Calculated properties

| formula | space group | method | volume per atom [A^3/atom] | measured |
|---|---|---|---|---|
| trigonal Au₂Cu₂InSn₃ | P3m1 | MACE-MPA-0 (machine-learned potential) | 21 | - |
| TiO₂-II | - | Buckingham (force field) | 10 | TiO2 (P42/mnm): volume 10.40 Å³/atom (diffraction) |